Simulation summary

| compound | space group | system | method | remark | result | experiment |
|---|---|---|---|---|---|---|
| ordered Rb<sub>0.5</sub>Li<sub>0.5</sub>F(0 0 1) | No. 15 | thickness t = 11.6 Å | GGA-PBEsol | - | computed minimum direct band gap 5.254 eV | - |
| Si<sub>2</sub>C (disilicon carbide) | No. 20 | (0 1 0) slab, thickness t = 3.7 Å | GGA-PBE | - | average nearest-neighbour interatomic distance 1.844 Å; extent of the slab's atomic coordinates along the surface normal 2.514 Å; minimum nearest-neighbour distance 1.809 Å | - |
| ordered Ga<sub>0.25</sub>Al<sub>0.75</sub>N | No. 156 | substitutional carbon on the nitrogen site (site 4 of 4), doped with 25% carbon and biaxially strained by +3% in the (0001) plane | HSE06+D3(BJ) | doubtful | computed widest band gap in the vicinity of the Fermi level 2.073 eV; M<sub>tot</sub> per cell 0.121 μ_B; maximum spin magnetic moment on a single atom 0.063 μ_B | Ga0.25Al0.75N (alloy, P63mc): band gap = 5.2 eV (film, doped, 295 K, photoluminescence) |
| CdSiCS | No. 156 | - | PET-OMAD-S (machine-learned potential) | - | E<sub>f</sub> 0.04 eV per atom | - |
| Hf3ZrS4Se4 | P3m1 | sheet, 2 layers | r2SCAN+rVV10 | doubtful | IP 5.98 eV | - |
| β-TaNO(0 0 1) | No. 14 | thickness t = 10.1 Å | HSEsol | - | computed minimum direct band gap 2.861 eV | bulk TaNO (P21/c): smallest direct gap = 2.67 eV (powder, optical) |
| Mg3ZnSi4N8 | P1 | neutral N interstitial, 32-atom cell | r2SCAN+D3(BJ)-ATM | - | M<sub>tot</sub> per cell 1 μ_B; maximum spin magnetic moment on a single atom 0.199 μ_B | - |
| NbMo<sub>2</sub>(10-10) | No. 164 | thickness t = 13.1 Å | GGA-PBEsol | doubtful: the cells may differ in a second way, such as a distortion that only some of them made, so their differences needn't come from the stated change | DOS near E<sub>F</sub> (about ±0.2 eV) 0.906 states/eV per atom | - |
| Hf<sub>2</sub>VC<sub>3</sub> | No. 10 | - | GGA-PBE | - | DOS near E<sub>F</sub> (about ±0.4 eV) 0.348 states/eV per atom | - |
| YB6 | Pm-3m | Hf substituting for Y, 1 in 8 | r²SCAN | - | DOS near E<sub>F</sub> (about ±0.4 eV) 0.119 states/eV per atom | - |
| SnSi4C5 | R3m | neutral C interstitial, 30-atom cell, from the pure elements | PW91 | doubtful: it includes the strain energy of another functional's geometry | defect formation energy 5.17 eV | - |
| BiSbTe<sub>3</sub> | - | neutral bismuth antisite on the antimony site in a sheet, 20 atoms/cell | GGA-PBE | - | computed gap between the highest occupied and lowest unoccupied levels 0.825 eV | - |
| TiMo<sub>3</sub>C<sub>2</sub>N<sub>2</sub> | No. 156 | - | r²SCAN | doubtful: it includes the strain energy of another functional's geometry | mixing energy relative to TiMo<sub>3</sub>N<sub>4</sub> and TiMo<sub>3</sub>C<sub>4</sub> in the P-6m2 structure -52.01 meV atom⁻¹ | - |
| r-boron nitride | No. 160 | freestanding sheet, 1-layer-thick film | HSE06@PBE | - | computed bandgap 5.65 eV | BN (R3m): optical gap = 6.15 eV (film, 1 layer, 4 K, deep-UV reflectance contrast) |
| C54 titanium disilicide | No. 70 | substitutional niobium on the titanium site, 1 out of 12 | GGA-PBEsol | - | lattice parameter along the a axis 4.768 Å; b lattice parameter 8.188 Å; cell parameter along the c axis 8.508 Å; avg. dopant–NN distance (10 neighbors) 2.683 Å; change in average atomic volume 0.372 % | - |
| Mn<sub>2</sub>FeGe(1 0 0) | No. 40 | thickness t = 6.2 Å | GGA-PBE | - | surface formation energy 1.82 J m⁻² | - |